Computed values

## Cr4BC (space group P4/mbm)
HSE06 results
electronic DOS in a window of about ±0.4 eV centered on the Fermi energy: 0.511 states/eV per atom

## ordered Sn0.8Ge0.2Te (space group I4), +2% biaxial strain parallel to (001)
PET-OMAD-S (machine-learned potential) results
mean atomic volume: 31.2 Å^3/atom

## BaCuZnAl (space group R3m)
SevenNet-0 (machine-learned potential) results
lowest optical phonon frequency at Γ (imaginary shown as negative): 60.38 cm-1

## Hf2CAs (space group P63/mmc), +2% biaxial strain parallel to (0001)
PET-MAD-S 1.6 (machine-learned potential) results
mean atomic volume: 16.2 Å^3/atom

## PbMgSe2 (space group P4/mmm)
PET-OMat-S (machine-learned potential) results
E_f: -0.77 eV per atom

## ordered Hf0.5Zr0.5CoPdZn (space group P-4m2)
PBEsol+DMFT results
largest paramagnetic-state d-shell local moment at long times: 0.345 μ_B
largest instantaneous d-shell magnetic moment: 1.428 μ_B
quasiparticle mass renormalization: 1.363

## In2Al4PSb5 (space group Cm), -2.4% biaxial strain in the (001) plane
r2SCAN results
mean atomic volume: 28.7 Å^3/atom

## Hf2GaSi2 (space group Immm)
SCAN+rVV10 results
remark: doubtful: it includes the strain energy of another functional's geometry
E_f: -0.59 eV per atom

## RhAg2Cu3 (space group P3m1)
MACE-MPA-0 (machine-learned potential) results
elastic stiffness coefficient c44: 32.83 GPa
isotropic Poisson ratio (VRH): 0.341
longitudinal sound velocity vl (polycrystalline): 4.263 km/s
transverse acoustic velocity vT in polycrystalline form: 2.093 km/s
elastic Debye temperature θD: 286.4 K

## ordered TlLiSe0.5Te0.5 (space group P4mm)
PBEsol results
mean atomic volume: 25.1 Å^3/atom

## A15 V3Si (space group Pm-3n), +1% uniaxial strain along [110]
LDA results
electronic DOS in a window of about ±0.2 eV centered on the Fermi energy: 1.532 states/eV per atom

## PtCu15 (space group P-6m2)
EAM (force field) results
elastic stiffness coefficient c44: 31.86 GPa
isotropic Poisson ratio (VRH): 0.328
longitudinal sound velocity vl (polycrystalline): 4.283 km/s
transverse acoustic velocity vT in polycrystalline form: 2.168 km/s
elastic Debye temperature θD: 316.9 K

## orthorhombic tridymite (SiO2) (space group C2221), +1% uniaxial strain along [100]
r2SCAN results
theoretical E_gap: 6.25 eV
measured: unstrained SiO2 (amorphous): band gap = 8.9 eV (approximate)

## C40 CrSi2, under uniaxial strain of +0.5% in the [0001] direction
r2SCAN results
remark: without LO-TO splitting
ω_max(Γ): 488 cm-1
measured: CrSi2 (P6222): highest zone-centre phonon = 456 cm⁻¹ (the highest Raman-active mode, at 295 K, by Raman spectroscopy, on a single crystal)

## W2MoS4Te2 (space group Cm)
mTASK results
theoretical lowest direct band-gap energy E_dir: 1.735 eV

## Ta4Rh (space group I4/m), -1.5% biaxial strain parallel to (001)
PBEsol results
electronic DOS in a window of about ±0.2 eV centered on the Fermi energy: 0.671 states/eV per atom
E(ε) − E(0): 7.366 meV/atom
mean in-plane normal stress in the tension-positive convention: -4.785 GPa